First-principles data

We ran DFT-LDA on the neutral H_i defect in RbMnVBr6 (space group P312) (supercell size: 27 atoms, reference: pure elements) (remark: doubtful: it includes the strain energy of another functional's geometry) and found that its energy of formation is 0.74 eV.
When RbUO3 (space group Pm-3m) is calculated with HSE06 hybrid DFT, the volume is 16.1 A^3/atom. When it is measured, the volume is 16.15 Å³/atom (diffraction).
When the Ge_Fe defect in LiLa2FeO6 (space group R-3) (substituted fraction x = 1/4) is calculated with r2SCAN meta-GGA (remark: not the ground state), the M_tot per cell is 10 μ_B and the maximum atom-resolved spin moment is 2.442 μ_B.
We ran HSE06 hybrid DFT on a neutral Al-on-Te antisite (site 2 of 2) in SrAl2Te4 (space group Cccm) (28-atom cell) and found that its calculated energy separation between the highest filled and lowest empty states is 0.693 eV, its M_tot per cell is 1 μ_B and its maximum atom-resolved spin moment is 0.127 μ_B.